With DFT (PBE), we obtain for Ta4CN3 in R-3m a density of states within about 0.2 eV of the Fermi level of 0.356 states/eV per atom. With DFT-LDA, we obtain for FePdNi2 in P4/mmm a density of states within about 0.2 eV of the Fermi level of 0.822 states/eV per atom, a spin polarisation near the Fermi level of -62.51 % and a largest spin moment on one atom of 2.876 μB. Calculations on In5N2Sb3 in I-4m2 with LAK yield a density of states within about 0.2 eV of the Fermi level of 0.273 states/eV per atom. With DFT (PBE), we obtain for Pd in Fm-3m a density of states within about 0.2 eV of the Fermi level of 2.227 states/eV per atom and a mean Fermi velocity of 2.758 10⁵ m/s. With DFT (PBEsol), we obtain for TaW2 in Fmmm a density of states within about 0.2 eV of the Fermi level of 0.441 states/eV per atom and a mean Fermi velocity of 7.833 10⁵ m/s. With optB88-vdW, we obtain for ordered Ge0.5Si2Sn0.5C2 in P3m1 a density of states within about 0.2 eV of the Fermi level of 0.099 states/eV per atom. With DFT (PBEsol), we obtain for ordered VSe0.5S0.5 in Pmmn (+1.6% (010) biaxial strain) a density of states within about 0.2 eV of the Fermi level of 0.883 states/eV per atom, an energy relative to the unstrained cell of 4.528 meV/atom and a mean in-plane stress, positive in tension of 3.144 GPa. With r2SCAN meta-GGA, we obtain for BaAl4 in I4/mmm a density of states within about 0.2 eV of the Fermi level of 0.243 states/eV per atom and a melting point of 1308 K. When it is measured, the melting point is 1370 K. With SCAN, we obtain for Mo5As4 in I4/m a density of states within about 0.2 eV of the Fermi level of 0.422 states/eV per atom. Calculations on ScInSn in F-43m (using the ScAuSn cell parameters) with LDA (VWN) yield a density of states within about 0.2 eV of the Fermi level of 0.827 states/eV per atom and a mean Fermi velocity of 4.121 10⁵ m/s. Calculations on FeRhPd2 in Fm-3m (on the lattice of FeCoPd2) with BLYP yield a density of states within about 0.2 eV of the Fermi level of 1.451 states/eV per atom, a mean Fermi velocity of 2.506 10⁵ m/s, a spin polarisation near the Fermi level of -11.07 % and a largest spin moment on one atom of 3.132 μB. With r²SCAN+rVV10, we obtain for ordered NiGe0.25Si0.75 in Pm a density of states within about 0.2 eV of the Fermi level of 0.259 states/eV per atom. With rSCAN, we obtain for AuGaAl2Sb4 in Cm a density of states within about 0.2 eV of the Fermi level of 0.375 states/eV per atom. Calculations on Pb4C3Ge in Cm with DFT (PBE) yield a density of states within about 0.2 eV of the Fermi level of 0.356 states/eV per atom. Calculations on CaMnFeP2 in I-4m2 with AM05 yield a density of states within about 0.2 eV of the Fermi level of 0.858 states/eV per atom, a spin polarisation near the Fermi level of -20.06 % and a largest spin moment on one atom of 0.267 μB. With DFT (PBE), we obtain for Cd2AsBr in R-3m a density of states within about 0.2 eV of the Fermi level of 0.217 states/eV per atom and a mean Fermi velocity of 5.733 10⁵ m/s.